crystal & space group & functional & V/N [Å^3/atom] & experiment \\
\hline
Y$_{6}$TeO$_{12}$ & R-3 & r2SCAN & 13.6 & - \\
Li$_{4}$CuCl$_{5}$ & I4/m & r2SCAN+rVV10 & 16.3 & - \\
orthorhombic cadmium diphosphide & - & r2SCAN+rVV10 & 23.1 & volume 23.07 Å³/atom (diffraction) \\
SmZnPO & P4/nmm & r2SCAN & 17.1 & - \\